## ThPtGe (thorium platinum germanide) in No. 186
r²SCAN results
cell volume per atom: 21.9 Å^3/atom

## RbAu3Se2 in P-3m1
r²SCAN results
cell volume per atom: 29.7 Å^3/atom
expt.: volume = 28.17 Å³/atom (diffraction)

## Ni8Zn3Ga3Sn2 in Pm-3m, no spin
r²SCAN results
cell volume per atom: 12.7 Å^3/atom

## orthorhombic LuGaO$_{3}$
DFT-LDA results
cell volume per atom: 10.3 Å^3/atom

## Cu₂MnGaTe₄ in I4̄2m
HSE results
cell volume per atom: 28.2 Å^3/atom

## Ca$_{2}$PdN$_{2}$ (calcium palladium nitride) in No. 36
HSEsol results
cell volume per atom: 13.8 Å^3/atom

## LiSbSe2 in C2/c
r2SCAN+rVV10 results
cell volume per atom: 23.5 Å^3/atom

## CsMnTe$_{2}$ (cesium manganese telluride) in No. 119
r²SCAN results
cell volume per atom: 38.0 Å^3/atom

## monoclinic V$_{6}$C$_{5}$ in No. 12
r²SCAN results
cell volume per atom: 9.7 Å^3/atom
expt.: V6C5 (P3112): volume = 9.79 Å³/atom (diffraction)

## SrMg$_{2}$P$_{2}$ (strontium magnesium phosphide) in No. 139
LAK results
cell volume per atom: 22.7 Å^3/atom

## CaPb$_{2}$I$_{6}$ (calcium lead iodide) in No. 148
vdW-DF-cx results
cell volume per atom: 41.1 Å^3/atom

## Li$_{5}$SiN$_{3}$ in No. 12
GGA-PBE results
cell volume per atom: 8.9 Å^3/atom